First-principles data

Formula, Space group, System, Theory, Remark, Result, experiment
monoclinic GaAl5P6, Cm, uniaxially strained by -0.8% along [010], PBEsol, -, longest Al–neighbour distance in the first coordination sphere 2.371 Å; average transverse strain 0.207 %, -
monoclinic Si2CGe, Cm, -, PBEsol, -, volume 15 Å³/atom, -
trigonal Zr3Si5C8, P3m1, uniaxially strained by +2% along [0001], RPBE, -, theoretical lowest direct bandgap 0.854 eV, -
ScInN2, P4/mmm, -, PBEsol, -, effective mass of electrons 0.11 mₑ, -
cubic TiPtSi, F-43m, under biaxial strain of -2.4% in the (001) plane, PBE, -, volume 17 Å³/atom, -
monoclinic SnGe3Se4, Pm, -, LDA, -, hole effective mass mh* harmonically averaged over directions 0.356 mₑ, -
tetragonal Pb2ZrTiO6, P4mm, under biaxial strain of +0.8% in the (001) plane, PBEsol, -, volume 13 Å³/atom, -
trigonal Mn2Sb2Te5, P-3m1, uniaxially strained by +1.5% along [11-20], PBE+D3(BJ), -, DOS near EF (about ±0.2 eV) 0.271 states/eV per atom; spin polarization near the Fermi level 12.96 %; highest spin magnetic moment among all atomic sites 4.140 Bohr magnetons; strain energy per atom 0.859 meV atom⁻¹; σ_uniaxial (tensile > 0) 0.740 GPa, -
tetragonal ZrO2, -, under biaxial strain of -1% in the (001) plane, PBE, -, volume 11 Å³/atom, unstrained ZrO2 (P42/nmc): volume = 11.13 Å³/atom (diffraction)
monoclinic Tl2SnTe3, C2/m, "(001) in-plane biaxial strain of +2.4%, no out-of-plane cell relaxation", LDA, -, strain energy per atom 7.404 meV atom⁻¹; ⟨σ∥⟩ (tension positive) 1.393 GPa, -
SnGe3TeSe3, Pm, +1.6% biaxial strain in the (001) plane, LDA, -, effective mass of electrons 0.23 mₑ, -
hexagonal BaTiO3, P6_3/mmc, -, PET-OMat-S (machine-learned potential), -, volume 15 Å³/atom, BaTiO3 (R3m): volume = 12.84 Å³/atom (diffraction)
trigonal TaHfS3Te, P3m1, pressure: 0.5 GPa, r2SCAN+D3(BJ), -, volume 22 Å³/atom, -
Au3Ag2Cu7, P-4m2, -, AM05, doubtful: it includes the strain energy of another functional's geometry, formation energy from the elements 0.0 eV per atom, -
hexagonal LaGa2, P6/mmm, "(0001) in-plane biaxial strain of +1.5%, no out-of-plane cell relaxation", PET-OMat-S (machine-learned potential), without LO-TO splitting, ω_max(Γ) 218 1/cm, -
KCaCO3F, P-6m2, "+2% biaxial strain in the (0001) plane, other dimensions held", r2SCAN, -, strain energy per atom 4.038 meV atom⁻¹; ⟨σ∥⟩ (tension positive) 2.614 GPa, -
tetragonal BaFe2As2, I4/mmm, under biaxial strain of -1.2% in the (001) plane, LDA, -, DOS near EF (about ±0.2 eV) 0.733 states/eV per atom, -
VNiP, F-43m, +1.2% shear strain between [001] and [110], PBE, -, DOS near EF (about ±0.2 eV) 0.853 states/eV per atom; avg. Fermi velocity vF 1.800 10⁵ m/s; spin polarization near the Fermi level 58.12 %; highest spin magnetic moment among all atomic sites 1.505 Bohr magnetons, -
Ba2HgCuO4, P4/mmm, +2.4% biaxial strain in the (100) plane, PBEsol, -, lattice parameter c 9.857 Å; density ρ 6.714 g cm⁻³; mean nearest-neighbor separation 2.152 Å; smallest first-neighbour distance of mercury 2.000 Å; longest Hg–neighbour distance in the first coordination sphere 2.000 Å; out-of-plane strain ε⊥ for the (100) orientation -1.438 %, "unstrained Ba2HgCuO4 (P4/mmm): a = 3.885, c = 9.526 Å"
cubic FePtNi6, Fm-3m, uniaxially strained by -4.5% along [111], LDA, -, magnetic moment per atom 0.8 Bohr magnetons per atom, -
cubic Rb3Bi, -, uniaxially strained by +0.8% along [110], RPBE, -, theoretical band gap 0.0 eV, -
C54-TiSi2, -, uniaxially strained by +2.4% along [010], PET-MAD-S 1.6 (machine-learned potential), -, strain energy per atom 6.084 meV atom⁻¹; σ_uniaxial (tensile > 0) 5.623 GPa, -
orthorhombic TaSbSe5, Cmcm, -, SevenNet-0 (machine-learned potential), -, volume 50 Å³/atom, -
NiClI, -, two-dimensional (2D) nanosheet, PBEsol, -, lattice constant a 3.671 Å; mean nearest-neighbor separation 2.501 Å; vertical height h between the lowest and highest atoms 2.770 Å; smallest first-neighbour distance of chlorine 2.430 Å; longest Cl–neighbour distance in the first coordination sphere 2.430 Å, -